Simulation summary

## NaAu₃VTe₄ (space group P4̄3m, cubic)
SevenNet-0 (machine-learned potential) results
mean atomic volume: 32.0 Å³/atom

## rock-salt GaP (space group Fm-3m)
r2SCAN results
mean atomic volume: 16.7 Å³/atom
experimental value: GaP (F-43m): volume = 20.24 Å³/atom (diffraction)

## PuPt2Si2 (space group P4/nmm), +1.5% biaxial strain in the (001) plane
PET-OMat-S (machine-learned potential) results
remark: not the ground state
mean atomic volume: 17.8 Å³/atom

## Sc₂Pd₂Pb (space group P4/mbm, tetragonal), (110) in-plane biaxial strain of +3%
HSE06 results
mean atomic volume: 20.1 Å³/atom

## tetragonal yttrium orthoniobate (space group I4₁/a, tetragonal), (001) in-plane biaxial strain of -2%
PET-MAD-S 1.6 (machine-learned potential) results
mean atomic volume: 12.1 Å³/atom
experimental value: unstrained YNbO4 (C2/c): volume = 12.22 Å³/atom (diffraction)

## ordered Cs₁.₅Na₁.₅P (space group P3m1, trigonal)
PBEsol results
mean atomic volume: 36.9 Å³/atom

## Mo2O3 (space group R-3c), -1% uniaxial strain along [11-20]
PBEsol results
mean atomic volume: 10.3 Å³/atom

## Hg₂ZnTe₃ (space group Immm, orthorhombic)
r²SCAN+rVV10 results
mean atomic volume: 26.2 Å³/atom

## sodium rhenate(VII) (space group I4₁/amd, tetragonal)
PBEsol results
mean atomic volume: 16.7 Å³/atom

## post-perovskite magnesium metagermanate (space group Cmcm, orthorhombic)
PET-OMAD-S (machine-learned potential) results
mean atomic volume: 9.2 Å³/atom
experimental value: MgGeO3 (C2/c): volume = 10.88 Å³/atom (293 K, diffraction)

## CuInOTe (space group P4/nmm, tetragonal)
r2SCAN results
mean atomic volume: 18.4 Å³/atom

## InAl₅NAs₅ (space group P3m1, trigonal)
PBEsol results
mean atomic volume: 21.6 Å³/atom

## LaY₂Al₃O₉ (space group Cm, monoclinic)
PBEsol results
mean atomic volume: 12.0 Å³/atom

## Ce₂HfO₆ (space group P3̄m1, trigonal), -2% [0001] uniaxial strain
LAK results
mean atomic volume: 12.7 Å³/atom

## ZnN₂O₆ (space group Pa3̄, cubic), -1.6% [110] uniaxial strain
PET-OMat-S+D3(BJ) (machine-learned potential) results
mean atomic volume: 11.9 Å³/atom

## PdBr2 (space group Pa-3)
r2SCAN results
mean atomic volume: 22.7 Å³/atom
experimental value: PdBr2 (C2/c): volume = 27.39 Å³/atom (diffraction)

## In₄Al₃Sb₇ (space group R3m, rhombohedral), (0001) in-plane biaxial strain of +1.5%
HSE06 results
mean atomic volume: 33.3 Å³/atom

## LaAgIn2Al (space group I-4m2)
PBEsol+D3 results
mean atomic volume: 22.9 Å³/atom

## LaAuAg (space group I4mm, tetragonal)
vdW-DF results
mean atomic volume: 25.5 Å³/atom

## SNF (space group P4̄2₁c, tetragonal), at 1 gigapascals
PET-OMat-S+D3(BJ) (machine-learned potential) results
mean atomic volume: 13.8 Å³/atom

## Ta₅Zr₂ (space group I4/mmm, tetragonal)
PBEsol results
mean atomic volume: 18.9 Å³/atom

## Ca2Ag2CuNi7 (space group Pm)
HSE06 results
mean atomic volume: 14.2 Å³/atom

## InAl7N2P6 (space group Pmm2), +2.4% uniaxial strain along [010]
r²SCAN-L results
mean atomic volume: 18.2 Å³/atom

## PbZn₂Se₂Te (space group P3m1, trigonal)
PBEsol results
mean atomic volume: 28.4 Å³/atom